crystal  symmetry  case  experimental value  method  result
CaMg2AsP  P-3m1  SL with (m, n) = (2, 2)  -  PET-MAD-S 1.6 (machine-learned potential)  average κ_L at 300 K 5.160 W/m·K; lattice contribution to the thermal conductivity normal to the c axis at 300 K 6.099 W/m·K; phonon thermal conductivity along the c-axis at 300 K 3.281 W/m·K; isotropic average of the lattice thermal conductivity tensor at 300 K in the absence of isotopic disorder 5.243 W/m·K
Al2BAs3  I-4m2  under biaxial strain of -0.75% in the (001) plane  -  PET-OMAD-S+D3(BJ) (machine-learned potential)  average κ_L at 300 K 38.56 W/m·K; lattice contribution to the thermal conductivity normal to the c axis at 300 K 45.51 W/m·K; isotropic average of the lattice thermal conductivity tensor at 300 K in the absence of isotopic disorder 39.00 W/m·K
kesterite Cu2ZnSnSe4  I-4  at 4.5 GPa  Cu2ZnSnSe4 (I-4) at ambient pressure: thermal conductivity 3.3 W/(m K) (300 K), thermal conductivity 3.2 W/(m K)  PET-OMAD-S (machine-learned potential)  average κ_L at 300 K 5.437 W/m·K; lattice contribution to the thermal conductivity normal to the c axis at 300 K 5.445 W/m·K; phonon thermal conductivity along the c-axis at 300 K 5.421 W/m·K; isotropic average of the lattice thermal conductivity tensor at 300 K in the absence of isotopic disorder 5.538 W/m·K
anatase TiO2  -  -  TiO2 (I41/amd): thermal conductivity 13.9 W/(m K) (film, 345 nm, in the basal plane, 295 K, beam-offset time-domain thermoreflectance), thermal conductivity 4.3 W/(m K) (film, 345 nm, along c, 295 K, time-domain thermoreflectance); TiO2 (anatase, I41/amd): thermal conductivity 5.7 W/(m K) (300 nm polycrystalline sputtered film, through-thickness, electrical conductivity below 3 S/m, pulsed light heating thermoreflectance)  PET-MAD-S 1.6 (machine-learned potential)  average κ_L at 300 K 8.696 W/m·K; lattice contribution to the thermal conductivity normal to the c axis at 300 K 10.36 W/m·K; phonon thermal conductivity along the c-axis at 300 K 5.373 W/m·K; isotropic average of the lattice thermal conductivity tensor at 300 K in the absence of isotopic disorder 8.721 W/m·K